Ca$_3$GeO$_5$ in P$\bar{4}$3m, No. 215 by HSE06 → volume per atom 14.4 Å³/atom
In$_2$BaO$_4$ in P2$_1$/m, No. 11, -0.8% (100) biaxial strain by PBEsol → volume per atom 15.4 Å³/atom; vs measured: unstrained In2BaO4 (P21/c): volume = 14.68 Å³/atom (diffraction)
Rh$_3$Mn$_2$Sb in P$\bar{3}$m1, No. 164 by AM05 → volume per atom 14.5 Å³/atom
C$_{10}$Br$_8$N$_2$ in P2$_1$/c, No. 14, at a pressure of 2 GPa by MACE-MPA-0+D3(BJ) (machine-learned potential) → volume per atom 19.5 Å³/atom
Mn$_5$B$_6$ in Cmmm, No. 65, NM calculation by PBEsol → volume per atom 7.6 Å³/atom
AuFe in R$\bar{3}$m, No. 166, FM state by OFR2 → volume per atom 14.7 Å³/atom
InAl5P2As4 in P3m1, at 2 GPa by r2SCAN → volume per atom 22.3 Å³/atom
CrRbTe$_2$O$_8$ in P$\bar{3}$, No. 147 by PET-OMat-S (machine-learned potential) → volume per atom 18.2 Å³/atom
Al$_3$Ga$_2$InP$_6$ in P3m1, No. 156 by rSCAN → volume per atom 21.3 Å³/atom
NbTa$_5$C$_3$ in P31m, No. 157 by PBEsol → volume per atom 13.6 Å³/atom
PtCoSi$_2$ in Pmc2$_1$, No. 26 by rVV10 → volume per atom 13.8 Å³/atom
In4Sb3Se in Pmm2 by PBEsol → volume per atom 27.0 Å³/atom
Co$_5$Mn$_4$ in I4/mmm, No. 139 by r2SCAN → volume per atom 12.2 Å³/atom
InAu$_2$Ag in Cmc2$_1$, No. 36 by WC → volume per atom 18.3 Å³/atom
AuNiCr$_2$ in P4/mmm, No. 123 by HSE06 (remark: doubtful) → volume per atom 15.3 Å³/atom
Ga$_5$ScB$_2$N$_8$ in P3m1, No. 156 by HSE06 → volume per atom 10.4 Å³/atom
Bi$_3$La$_6$PSe$_2$ in C2/m, No. 12 by HSE12 → volume per atom 32.0 Å³/atom
SnGeSeTe in R3m, No. 160, -1% (10$\bar{1}$0) biaxial strain by MACE-MPA-0 (machine-learned potential) → volume per atom 28.3 Å³/atom
HgCaSr$_4$ in P4/mmm, No. 123 by r²SCAN+D3(BJ) → volume per atom 44.3 Å³/atom
ScO$_2$ (scandium dioxide) in C2/m, No. 12, +1.2% (001) biaxial strain by SevenNet-l3i5+D3(BJ) (machine-learned potential) → volume per atom 10.8 Å³/atom
PtZr$_3$Hf$_3$Sb$_2$ in P$\bar{6}$2m, No. 189 by r2SCAN → volume per atom 21.6 Å³/atom
Mg$_4$S$_2$I$_3$Br in Cm, No. 8 by PET-OMat-S+D3(BJ) (machine-learned potential) → volume per atom 25.3 Å³/atom
Ta$_8$N in P4$_2$/mnm, No. 136 by HISS → volume per atom 16.6 Å³/atom
TlNa$_2$PTe$_4$ in I$\bar{4}$2m, No. 121 by HSE06 → volume per atom 35.3 Å³/atom
Ta$_2$RhIrBa$_2$F$_2$ in P$\bar{4}$m2, No. 115 by PET-MAD-S 1.6 (machine-learned potential) → volume per atom 25.1 Å³/atom
MoZr$_5$Si$_4$ in P4/m, No. 83 by r2SCAN → volume per atom 17.9 Å³/atom
MgO in Fm-3m by HSE06 → volume per atom 9.3 Å³/atom; vs measured: volume = 9.34 Å³/atom (diffraction)
AlNiFeTi in F$\bar{4}$3m, No. 216 by r2SCAN (remark: doubtful) → volume per atom 12.4 Å³/atom
C$_{12}$H$_8$O$_2$S in C2/c, No. 15, at a pressure of 0.5 GPa by r²SCAN+D3(BJ) → volume per atom 9.9 Å³/atom; vs measured: C12H8O2S (C2/c) at ambient pressure: volume = 10.61 Å³/atom (173 K, diffraction)
In$_4$AuY$_5$ in P4/mmm, No. 123 by PBEsol → volume per atom 24.7 Å³/atom
Ir$_2$MnTa in P4/mmm, No. 123, spin-parallel state by BLYP (remark: doubtful) → volume per atom 15.3 Å³/atom
Zn$_6$STe$_5$ in P3m1, No. 156, +3% (10$\bar{1}$0) biaxial strain by PBEsol → volume per atom 27.5 Å³/atom